Within DFT (PBEsol), chalcopyrite-type zinc silicon diphosphide (in the unit cell of ZnGeP2) (remark: without LO-TO splitting) is found to have a maximum zone-center phonon frequency (no LO-TO splitting) of 452 cm-1. As measured, unstrained ZnSiP2 (I-42d) has a highest zone-centre phonon of 494 cm⁻¹ (optical phonon spectroscopy).

Within revTPSS, stumpflite (PtSb) (under biaxial strain of +1% in the (11-20) plane) is found to have a calculated E_gap of 0.00 eV. Experimentally, unstrained PtSb (B8_1, P63/mmc) has a band gap of 0 eV (a metal, no gap).

Within PET-OMat-S (machine-learned potential), wurtzite indium(III) phosphide [P63mc] (uniaxially strained by +1.5% along [0001]) is found to have a volume of 26.7 Å3/atom. Measurements on unstrained InP (F-43m) find a volume of 25.03 Å³/atom (diffraction).

defect chalcopyrite cadmium aluminum sulfide [I-4] (under biaxial strain of +2% in the (110) plane) was studied in DFT (PBEsol), where its calculated E_gap equals 2.65 eV. As measured, unstrained CdAl2S4 (tetragonal, I-4) has a band gap of 4.2 eV (approximate).